First-principles data

As measured, HfSiO4 (I41/amd) has a volume of 10.73 Å³/atom (diffraction). hafnium(IV) silicate (space group I4̄m2, No. 119) was studied in GGA-PBEsol, where its mean atomic volume equals 11.2 A^3/atom.

Within r²SCAN, Zr₂PtNi (space group P4/mmm, No. 123) is found to have a D(E) averaged from about 0.2 eV below to about 0.2 eV above EF of 1.038 states/eV per atom and an average vF of 4.212 10⁵ m/s.

Within GGA-PBE, InAlN₂ (space group I4̄2d, No. 122) is found to have a mean atomic volume of 13.1 A^3/atom.

Within GGA-PBEsol, BaTiO₂S (space group P4/mmm, No. 123) (at 2.5 GPa) is found to have a volumetric strain of -1.937 %.

Cs₂Au₂I₃Cl₃ (space group Fmm2, No. 42) ([001] axis strained uniaxially by -1.2%) was studied in GGA-PBE, where its lattice constant a equals 11.67 Å, its b equals 11.73 Å, its c-axis lattice parameter equals 11.39 Å, its mass density equals 4.889 g/cm3, its mean NN distance equals 2.778 Å and its shortest Au–neighbor distance in the first coordination shell equals 2.325 Å.

Within r²SCAN, Zr₂W₂C₃ (space group R3m, No. 160) (+0.5% biaxial strain parallel to (0001)) is found to have a D(E) averaged from about 0.2 eV below to about 0.2 eV above EF of 0.429 states/eV per atom, an energy relative to the unstrained structure of 0.941 meV per atom and a mean in-plane stress (negative in compression) of 2.239 GPa.

actinium mononitride (space group P6₃mc, No. 186) (+0.75% biaxial strain parallel to (0001)) was studied in PET-OMat-S (machine-learned potential) (remark: without LO-TO splitting), where its ω_max(Γ) equals 387 1/cm.

Within SevenNet-0 (machine-learned potential), Mg₅Zn₃O₈ (space group R3m, No. 160) (+0.5% biaxial strain parallel to (0001)) is found to have an energy relative to the unstrained structure of 0.510 meV per atom and a mean in-plane stress (negative in compression) of 1.635 GPa.

Experimentally, unstrained CsPbBr2Cl (alloy, Pnma) has a band gap of 2.59 eV. Within GGA-PBEsol, CsPbBr2Cl (space group P4/mmm) (-1% biaxial strain in the (110) plane) is found to have a theoretical Eg of 1.14 eV.

Within PBE0@PBE, ZrSSe (space group P3m1) is found to have a theoretical minimum direct energy gap of 2.929 eV.

Within GGA-PBEsol, La₂ScGaO₆ (space group P4/mmm, No. 123) (remark: doubtful) is found to have a harmonic mean of the directional hole effective masses of 1.020 m₀.

Sn₂GeSi₅ (space group R3m, No. 160) (+2% biaxial strain parallel to (100)) was studied in GGA-PBE, where its mean atomic volume equals 25.4 A^3/atom.

fluorite-type nickel disilicide (+3.6% strain along [001], no Poisson relaxation) was studied in GFN1-xTB (tight binding), where its energy relative to the unstrained structure equals 4.666 meV per atom and its σ_uniaxial (tensile > 0) equals 2.692 GPa.

Within GGA-PBE, a two-dimensional crystal of BaPbSn₂F₈ (-1.5% in-plane biaxial strain) is found to have a VBM depth below vacuum of 6.03 eV.

Within GGA-PBEsol, CdHgS2 (space group P3m1) (-1% uniaxial strain along [0001]) is found to have an energy relative to the unstrained structure of 0.561 meV per atom and a σ_uniaxial (tensile > 0) of -0.644 GPa.

Within GGA-PBE, a two-dimensional crystal of Sc₂Sb₂S₃Te₃ is found to have an electron affinity (EA) of 4.12 eV.

GeSSe (space group P3m1, No. 156) was studied in r2SCAN+D3(BJ), where its softest optical mode frequency at q = 0 (negative if unstable) equals 151.7 1/cm.

NbTaCSi (space group R3m, No. 160) (using the HfTaCSi cell parameters) was studied in GGA-PBE, where its theoretical Eg equals 0.00 eV.

Within MACE-MPA-0 (machine-learned potential), NiCuAl₂ (space group P4/mmm, No. 123) (+3.6% biaxial strain parallel to (001)) is found to have a mean atomic volume of 12.7 A^3/atom.

HfTiSi₂ (space group P2₁/m, No. 11) ([001] axis strained uniaxially by -1.6%) was studied in GGA-PBEsol, where its mean atomic volume equals 15.6 A^3/atom.

RhNi (space group R3̄m, No. 166) was studied in rVV10, where its mean atomic volume equals 13.1 A^3/atom.

Within GGA-PBE, lanthanum copper oxyselenide (space group P4/nmm, No. 129) (+2% biaxial strain parallel to (110)) is found to have an energy relative to the unstrained structure of 4.847 meV per atom.

Within GGA-PBEsol, WSiC₂ (space group P3m1, No. 156) is found to have a formation energy from the elements of 0.24 eV/atom.

In₄GaAl₃N₈ (space group Cm, No. 8) (+0.5% biaxial strain parallel to (001)) was studied in PET-OMat-S (machine-learned potential), where its mean atomic volume equals 13.4 A^3/atom.